r2SCAN+rVV10 gives the (1-12) surface of Tb4CoFeAlCrO12 in P-1, triclinic a surface energy per unit area of 1.80 J/m2.

r2SCAN0, of the electrons alone, at long wavelengths gives Cs2KBa2W2O8(AsO4) in P-1 a real part of the refractive index of 1.587 and a birefringence Δn of 0.008.

HSE predicts that Bi2Sb2C3H6Te5Cl2 in P1 has a computed band gap Eg of 0.90 eV.

r²SCAN predicts that the (001) surface of RuBe3 in Pmmn, orthorhombic has a surface energy per unit area of 2.00 J/m2.

r2SCAN+rVV10 predicts that the (112) surface of Cd2ZnTe3 in P4_2/mmc, tetragonal has an E_vac − E_VBM of 5.57 eV.

HSE gives Ba2YAlO5 in P2_1/c, monoclinic (temperature: 300) a κph at 300 K along the most thermally conductive direction, from the BTE at the HSE06 level of 2.21 W/m-K, a mean lattice contribution to the thermal conductivity at 300 K with all elements monoisotopic (Boltzmann equation, HSE06) of 1.88 W/m-K, a four-phonon scattering fraction for heat-carrying phonons at 300 K (BTE, HSE06) of 12.6 %, a κ-weighted median phonon MFP (HSE06, BTE, 300 K) of 20.7 nm, a lattice thermal conductivity along the a axis at 300 K from the Boltzmann transport equation with HSE06 of 1.73 W/m-K and a lattice contribution to the thermal conductivity along b at 300 K (Boltzmann transport, HSE06 hybrid functional) of 2.21 W/m-K.

TASK gives zinc-blende Sn0.5Si0.5 a computed band gap Eg of 1.14 eV.

r²SCAN gives Sr3Hg3Sb4 in P2/m, monoclinic a phonon mean free path at 50% cumulative lattice thermal conductivity at 300 K (BTE, r2SCAN) of 18.2 nm and a four-phonon (4ph) share of scattering among the phonons responsible for heat transport at 300 K from the Peierls–Boltzmann equation in r2SCAN of 11.8 %.

r²SCAN gives Y2Pd2O7 in Fd-3m, cubic a density of 6.40 g/cm³, an energy relative to the most stable decomposition products of -114 meV atom⁻¹ and a cohesive energy per atom of 5.45 eV per atom.

r²SCAN predicts that RhIr4 in Immm, orthorhombic has a density of 20.55 g/cm³, an energy relative to the most stable decomposition products of 5 meV atom⁻¹, a cohesive energy per atom of 6.77 eV per atom and a Fermi-level density of states of 0.99 per eV per atom.

r²SCAN gives Sr2TeF2 in I4/mmm, tetragonal a computed band gap Eg of 2.83 eV.

r²SCAN predicts that calcium-ferrite-type CaGa2O4 in Pnma has a computed band gap Eg of 4.06 eV.

GGA-PBEsol predicts that BaZn2Ga2 in I4/mmm, tetragonal has an enthalpy of formation of -0.36 eV per atom.

HSE predicts that Li2SiS3 in Imm2, orthorhombic has a computed Eg^dir of 2.60 eV, a density of 1.99 g/cm³ and an energy relative to the most stable decomposition products of 33 meV atom⁻¹. In the lab, Li2SiS3 (equilibrium orthorhombic, Cmc21) shows a density of 1.97 g/cm³ (calculated from lattice parameters).

r²SCAN gives ScSbO4 in P2/c, monoclinic a max. principal κL (300 K, BTE, r2SCAN) of 18.07 W/m-K and a r2SCAN-calculated κph/CLTE at T = 300 K of 3.55 MW/m.

r²SCAN gives LaB3O6 in P2_1/c, monoclinic a K0 of 183 GPa.

r2SCAN+rVV10 predicts that chalcopyrite ZnSnAs2 (treated as non-magnetic) has a density of 5.55 g/cm³ and a cohesive energy per atom of 3.07 eV per atom. When ZnSnAs2 (chalcopyrite, I-42d) is measured, the density is 5.53 g/cm³ (pycnometric).

Boltzmann equation in r2SCAN+rVV10 gives ZnBe3Te4 in P-43m, cubic (temperature: 300) a direction-averaged lattice thermal conductivity κL at 300 K from dispersion-corrected r2SCAN of 26.1 W/m-K, a κ_lat along the lowest-conductivity axis (T = 300 K, BTE, r²SCAN) of 26.07 W/m-K, a ratio of κL in the most conductive direction to that in the least conductive at 300 K (Boltzmann transport, r²SCAN) of 1.00, a mean relative spectral width of the phonon modes at 300 K from Boltzmann transport theory at the r²SCAN level of 0.42 % and an off-diagonal share of the lattice thermal conductivity at 300 K from r2SCAN Boltzmann transport of 0.79 %.

r2SCAN+DMFT at 600 K with a fixed double counting, paramagnetic, with an assumed rate for phonons predicts that ErFeC in P4_2/mmc, tetragonal has a DMFT resistivity at 600 K of 108 μΩ cm.

r2SCAN+U predicts that layered LiCoO2 in R-3m (temperature: 300) has a largest eigenvalue of κ_lat (r2SCAN+U, phonon BTE, T = 300 K) of 41.03 W/m-K, a directionally averaged isotopically pure lattice thermal conductivity κ_lat at 300 K from the Boltzmann transport equation with r²SCAN+U of 30.54 W/m-K, a four-phonon contribution to the total scattering rate of heat-carrying phonons at 300 K (BTE, r2SCAN+U) of 15.8 %, a r2SCAN+U BTE phonon MFP at 50% thermal conductivity accumulation at 300 K of 28.7 nm, a BTE-calculated LTC along the a axis at 300 K using r2SCAN+U of 41.03 W/m-K and a κ_lat,b (300 K, BTE, r²SCAN+U) of 41.03 W/m-K. When LiCoO2 (R-3m) is measured, the thermal conductivity is 4 W/(m K) (polycrystal, 280 K, steady-state).

r²SCAN gives Zr5N4 in I4/m (spin-orbit: if heavy) a r2SCAN logarithmically averaged phonon energy ħω_log, with the spin-orbit coupling correction if any of 27.1 meV, a clean-limit London penetration depth (r2SCAN, with any spin-orbit correction) of 64 nm, a clean-limit coherence length (r2SCAN, with any SOC correction) of 27 nm, a spread of the SC gap Δ(k) over the FS (r2SCAN, incl. any SOC correction) of 61 % and a λep⟨(ħω)²⟩ in r²SCAN, including any correction for spin–orbit coupling of 1096 meV².

r²SCAN predicts that CuBe4 in R-3m, rhombohedral has a density of 3.86 g/cm³, a cohesive energy per atom of 3.87 eV per atom and a Fermi-level density of states of 0.138 per eV per atom.

r2SCAN+rVV10 gives the (111) surface of TaWSi4 in P4/mmm, tetragonal a surface energy per unit area of 2.85 J/m2.

r2SCAN+U predicts that MnVO3 in Cc, monoclinic has a density of 4.92 g/cm³ and an energy relative to the most stable decomposition products of 63 meV atom⁻¹.